Computed values

formula & symmetry & observed & functional & calculated electronic band gap [eV] \\
\hline
ordered GaSb$_{0.5}$As$_{0.5}$ & I$\bar{4}$2d & GaSb0.5As0.5 (alloy, F-43m): band gap = 0.81 eV & r²SCAN & 0.61 \\
Cu$_{2}$ZnGeSe$_{2}$S$_{2}$ & Pmn2$_{1}$ & Cu2ZnGeSe2S2 (alloy, I-4): band gap = 1.69 eV (film, external quantum efficiency edge) & an optimally tuned hybrid with spin-orbit coupling & 1.61 \\
inverse spinel NiAl$_{2}$O$_{4}$ & Imma & NiAl2O4 (spinel, Fd-3m): optical gap = 3.34 eV (ceramic, 298 K, UV-Vis absorption) & r2SCAN+U & 2.99 \\
Y$_{4}$Zr$_{3}$O$_{12}$ & P$\bar{1}$ & - & HSE06 & 5.83 \\
La$_{9}$Al$_{5}$S$_{21}$ & R3 & - & HSE06 & 3.40 \\
La$_{3}$Ga$_{3}$Al$_{2}$SnO$_{14}$ & P321 & - & HSE06 & 5.54 \\
stannite Ag$_{2}$CdSnS$_{4}$ & - & - & r²SCAN & 0.64 \\
beta-MoSi2 & P6222 & - & DD-RSH-CAM with spin-orbit coupling & 0.36 \\
rocksalt ScP & - & band gap = 1.1 eV & r²SCAN & 0.00 \\
SrPd$_{5}$ & P6/mmm & - & PBEsol & 0.00 \\
HgPt$_{2}$S$_{3}$ & P$\bar{3}$m1 & - & HSE06 & 0.00 \\
Cd$_{3}$In$_{2}$S$_{6}$ & P3m1 & - & an optimally tuned hybrid with spin-orbit coupling & 1.82 \\